DFT-PBEsol gives PdHfSiP (space group P4/nmm) a density of electronic states g(E) within roughly 0.2 eV on either side of the Fermi level of 0.577 states/eV per atom.
DFT-PBEsol gives FeRu (space group P4/nmm) (+3% biaxial strain in the (001) plane) a density of electronic states g(E) within roughly 0.2 eV on either side of the Fermi level of 1.114 states/eV per atom, a spin polarization near the Fermi level of 2.88 %, a largest atomic spin magnetic moment of 2.280 μB, a ΔE vs. the undeformed cell of 18.33 meV atom⁻¹ and a half-trace of the in-plane stress tensor (compression negative) of 7.557 GPa.
DFT-PBE gives Zr₃HfN₄ (space group C2/m) (uniaxially strained by -3% along [100], zero transverse strain) a density of electronic states g(E) within roughly 0.2 eV on either side of the Fermi level of 0.316 states/eV per atom, a ΔE vs. the undeformed cell of 15.20 meV atom⁻¹ and a tension-positive uniaxial stress of -13.58 GPa.
DFT-PBE predicts that TiHfN₂ (space group P4/mmm) has a density of electronic states g(E) within roughly 0.2 eV on either side of the Fermi level of 0.424 states/eV per atom and a Fermi-surface average of v_F of 7.130 10⁵ m/s.
DFT-PBE predicts that NbRuO₄ (space group Cmmm) (under biaxial strain of -2.4% in the (001) plane) has a density of electronic states g(E) within roughly 0.2 eV on either side of the Fermi level of 0.663 states/eV per atom, a spin polarization near the Fermi level of -21.03 %, a largest atomic spin magnetic moment of 0.278 μB, a ΔE vs. the undeformed cell of 6.675 meV atom⁻¹ and a half-trace of the in-plane stress tensor (compression negative) of -3.437 GPa.
RPBE gives BiCu₂Ag (space group F4̄3m) a density of electronic states g(E) within roughly 0.2 eV on either side of the Fermi level of 0.354 states/eV per atom and a Fermi-surface average of v_F of 7.508 10⁵ m/s.
DFT (r2SCAN) predicts that Mo2Ag2Cu (space group I4mm) has a density of electronic states g(E) within roughly 0.2 eV on either side of the Fermi level of 0.706 states/eV per atom.
DFT-PBEsol gives Pd₃Ge (space group Pm3̄m) (remark: doubtful) a density of electronic states g(E) within roughly 0.2 eV on either side of the Fermi level of 0.265 states/eV per atom.
DFT-PBEsol predicts that TiO (space group P6̄m2) (remark: doubtful) has a density of electronic states g(E) within roughly 0.2 eV on either side of the Fermi level of 0.033 states/eV per atom.
DFT (r2SCAN) predicts that Pd₂TiZrSi₄ (space group Pm) (under biaxial strain of +1% in the (100) plane) has a density of electronic states g(E) within roughly 0.2 eV on either side of the Fermi level of 0.266 states/eV per atom, a ΔE vs. the undeformed cell of 1.453 meV atom⁻¹ and a half-trace of the in-plane stress tensor (compression negative) of 1.547 GPa.
As measured, Ni0.5Pt0.5 (alloy, Fm-3m) has an ordered moment of 0.28 μB (for Ni, magnetic diffuse neutron scattering). rSCAN gives PtNi (space group Imm2) a density of electronic states g(E) within roughly 0.2 eV on either side of the Fermi level of 0.998 states/eV per atom, a spin polarization near the Fermi level of -62.50 % and a largest atomic spin magnetic moment of 0.940 μB.
DFT (LDA) predicts that Ge₂C₃ (space group R3m) (under biaxial strain of -3% in the (0001) plane) (remark: doubtful) has a density of electronic states g(E) within roughly 0.2 eV on either side of the Fermi level of 0.145 states/eV per atom.